Computed values

r²SCAN+U predicts that rhombohedral Fe4 Mg1 Ni1 O8 [#160] has a hole mass (in the ab plane) of 4.2 m_e and a hole mass (along c) of 2.4 m_e.

r²SCAN+rVV10 gives monoclinic Ce1 Na2 Se4 Tl1 [#10] a nearest neighbours (Tl–Se) of 2.89 Å, a nearest neighbours (Ce–Se) of 2.91 Å and a nearest neighbours (Na–Se) of 2.98 Å.

DFT-r2SCAN predicts that Ta5NbPt2 [P-4m2] has an electrons per atom (filled shells, Ta 5d) of 4.0, a band centre from the Fermi level (filled shells, Ta 5d) of -2.65 eV, an electrons per atom (filled shells, Nb 4d) of 4.3, a band centre from the Fermi level (filled shells, Nb 4d) of -2.50 eV, an electrons per atom (filled shells, Pt 5d) of 8.7 and a band centre from the Fermi level (filled shells, Pt 5d) of -4.67 eV.

DFT-r2SCAN predicts that cubic Ba2 Ga1 Sn6 [#225] has a unscreened plasma energy of free electrons of 3.27 eV, a lowest plasmon of 11.78 eV, a plasmonic quality −ε1/ε2 at 633 nm of 0.08, a sunlight absorbed by an opaque piece of 35 %, a daylight through a 10 nm film of 16 % and a mean interband ε2 from 800 to 2500 nm of 51.

DFT-r2SCAN predicts that Zr4W2Al3C3 [C2/c] has a field gradient Vzz (W) of -3.64 ×10²¹ V/m² and a field gradient's asymmetry (W) of 0.12.

DFT-r2SCAN predicts that tetragonal Cu3 Ge4 Mg1 Y2 [#115] has an interband ε2 (0.5 eV) of 38, an interband ε2 (0.75 eV) of 23, an interband ε2 (1 eV) of 21, an interband ε2 (1.25 eV) of 21, an interband ε2 (1.5 eV) of 22 and an interband ε2 (2 eV) of 21.

r²SCAN+rVV10 gives orthorhombic Ca1 Te4 Y3 [#65] a mean Bader basin volume (Ca) of 14.2 Å³, a mean Bader basin volume (Y) of 17.4 Å³ and a mean Bader basin volume (Te) of 42.2 Å³.

r²SCAN+rVV10 predicts that orthorhombic Au1 Ce1 K1 S3 [#63] has a mean electron mass of 41.00 electron masses.

DFT-r2SCAN gives trigonal Ni1 Sb2 Zn1 [#164] a nearest neighbours (Ni–Zn) of 2.55 Å and a nearest neighbours (Ni–Sb) of 2.66 Å.

DFT-r2SCAN predicts that monoclinic RbSO2F (rubidium fluorosulfite) [#11] has an energy above hull of 53 meV/atom, a cohesive energy of 3.97 eV/atom and a density of 2.92 g/cm³.

DFT-r2SCAN predicts that In7Sn [Fm-3m] has a plasma frequency of 8.85 eV, a rms Fermi velocity of 13.1 ×10⁵ m/s and a resistivity times mean free path of 8.84 ×10⁻¹⁶ Ω m².

r²SCAN+rVV10 predicts that rhombohedral Hf1 Na3 Se8 Y3 [#166] has a mean Bader basin volume (Na) of 9.4 Å³, a mean Bader basin volume (Y) of 15.0 Å³, a mean Bader basin volume (Hf) of 13.4 Å³ and a mean Bader basin volume (Se) of 37.8 Å³.

DFT-r2SCAN gives tetragonal Ir1 La2 Zn7 [#115] a unscreened plasma energy of free electrons of 4.09 eV, a least unscreened plasma energy over polarisations of 2.63 eV, a lowest plasmon of 12.79 eV, a plasmonic quality −ε1/ε2 at 633 nm of 0.52, a sunlight absorbed by an opaque piece of 33 % and a daylight through a 10 nm film of 30 %.

DFT-r2SCAN gives orthorhombic B1 Ga1 La2 Pd6 [#59] a states at the Fermi level of 0.42 per eV per atom.

r²SCAN shifted to the HSE06 gap gives LiIO2F2 [Cmcm] a refractive index at long wavelengths of 1.78, an electronic permittivity of 3.17, a refractive index at 589 nm of 1.81, a birefringence at long wavelengths of 0.242, a birefringence at 589 nm of 0.263 and a Abbe number of 36.

DFT-r2SCAN gives Sc5Sn3Se [P63/mcm] a volume of 22.4 Å³ per atom.

Measurements on HgF (I4/mmm) find a volume of 18.25 Å³/atom (diffraction). r²SCAN+rVV10 gives tetragonal HgF (dimercury difluoride) [#139] a volume of 17.8 Å³ per atom.

DFT-r2SCAN predicts that orthorhombic Au1 La1 Ni2 [#51] has a width of hyperbolic range of 0.00 eV and a mean interband ε2 from 800 to 2500 nm of 40.

r²SCAN+rVV10 predicts that cubic Br6 Cd1 I2 Tl6 [#225] has a quadrupole coupling size (Br) of 62.9 MHz and a highest NQR line (Br) of 31.4 MHz.

r²SCAN+rVV10 gives monoclinic C9H7ClN2S2 [#4] an energy of formation of 0.04 eV per atom.

r²SCAN+U gives rhombohedral Bi2 Li1 Mn1 O6 [#146] an electron mass (in the ab plane) of 5.1 m_e and an electron mass (along c) of 47 m_e.

r²SCAN+rVV10 predicts that monoclinic C13H10NO2P [#5] has a mean Bader charge (C) of -0.02 e, a mean Bader charge (H) of 0.13 e, a mean Bader charge (P) of 3.38 e, a mean Bader charge (O) of -1.37 e and a mean Bader charge (N) of -1.65 e.

r²SCAN+rVV10 predicts that BaLaCuSe3 [Pnma] has a volume of 27.6 Å³ per atom.

DFT-HSE06 gives triclinic C24H34O14 [#2] a computed band gap of 5.01 eV.

DFT-r2SCAN predicts that monoclinic Mg2 Rh1 Si2 [#12] has an interband ε2 (3 eV) of 17 and an interband ε2 (5 eV) of 7.2.

DFT-r2SCAN gives Au2CuGe [P4/mmm] an interband ε2 (3 eV) of 15 and an interband ε2 (5 eV) of 5.8.

r²SCAN+U+rVV10 predicts that triclinic F19 Mg1 O5 V6 [#1] has a shear modulus of 24.3 GPa, a Young's modulus of 59.5 GPa, a Poisson ratio of 0.23, a density of 3.45 g/cm³, a hydrostatic bulk modulus of 32.3 GPa and a universal anisotropy index of 2.0.

DFT-r2SCAN gives monoclinic Ga1 Mg8 Zn2 [#12] a mean Bader charge (Mg) of 1.33 e, a mean Bader charge (Zn) of -3.61 e and a mean Bader charge (Ga) of -3.41 e.

r²SCAN+rVV10 gives the 193Ir Mössbauer spectrum of SrCaIrSi [R3m] an isomer shift against Ir metal (Ir) of 1.37 mm/s.

r²SCAN+rVV10 predicts that monoclinic C15H18N2O3 [#4] has a mean Bader basin volume (C) of 9.3 Å³, a mean Bader basin volume (H) of 6.1 Å³, a mean Bader basin volume (O) of 17.6 Å³ and a mean Bader basin volume (N) of 13.5 Å³.

DFT-r2SCAN gives monoclinic Cr1 O6 Pb1 Te1 [#5] an electron density of states mass of 9.2 m_e, an effective density of conduction states at 300 K of 7e+20 per cm³, a distance to the next conduction band of its spin of 1.37 eV, a hole mass of 4.0 m_e, a hole density of states mass of 5.2 m_e and an effective density of valence states at 300 K of 3e+20 per cm³.

DFT-r2SCAN predicts that TiPd2Bi [P4/mmm] has a colour CIELAB (L*) of 81, a colour CIELAB (a*) of 0.00, a colour CIELAB (b*) of 7 and a colour CIELAB (C*) of 7.